First-principles data

Experiment gives Sn (Fd-3m) a C11 of 69.1 GPa (α (diamond cubic)), a C12 of 29.3 GPa (gray tin) and a C44 of 32 GPa (inelastic neutron scattering data). Experiment gives Sn (I41/amd) a Young's modulus of 49.9 GPa (cast). Experiment gives Sn (tetragonal, I41/amd) a shear modulus of 18.4 GPa. We ran SCAN on α-Sn in Fd-3m and found that its density of states within about 0.2 eV of the Fermi energy is 0.072 states/eV per atom, its G_Hill is 23.07 GPa, its Young's modulus (Voigt–Reuss–Hill average) is 58.49 GPa, its c11 is 63.41 GPa, its c12 is 31.15 GPa and its c44 is 29.33 GPa.
We ran r2SCAN+rVV10 on HfZrCrN3 in #156 (keeping the HfZrTiN3 lattice) and found that its density of states within about 0.2 eV of the Fermi energy is 0.296 states/eV per atom, its spin polarization around the Fermi energy is -11.41 % and its largest on-site spin moment is 2.605 μ_B.
Experimentally, FeNi3 (Pm-3m) has an ordered moment of 3.1 μB (single crystal, for Fe, 300 K, atomically ordered, neutron scattering). When L12 FeNi3 in #221 is calculated with LDA, the density of states within about 0.2 eV of the Fermi energy is 0.699 states/eV per atom, the mean Fermi velocity ⟨vF⟩ is 3.345 10⁵ m/s, the spin polarization around the Fermi energy is -59.03 % and the largest on-site spin moment is 2.916 μ_B.
When In in #221 is calculated with AM05, the density of states within about 0.2 eV of the Fermi energy is 0.532 states/eV per atom and the mean Fermi velocity ⟨vF⟩ is 13.69 10⁵ m/s.
When Mg3Al in #194 is calculated with LDA (remark: doubtful), the density of states within about 0.2 eV of the Fermi energy is 0.465 states/eV per atom.
We ran WC on CoCu in P3m1 (+1.5% biaxial strain in the (0001) plane, other dimensions held) and found that its density of states within about 0.2 eV of the Fermi energy is 0.723 states/eV per atom, its spin polarization around the Fermi energy is -53.27 % and its largest on-site spin moment is 1.676 μ_B.
We ran LDA on WMoRu3Co3 in Pm and found that its density of states within about 0.2 eV of the Fermi energy is 0.773 states/eV per atom.
When BaAs2 in #191 is calculated with PW91, the density of states within about 0.2 eV of the Fermi energy is 0.491 states/eV per atom.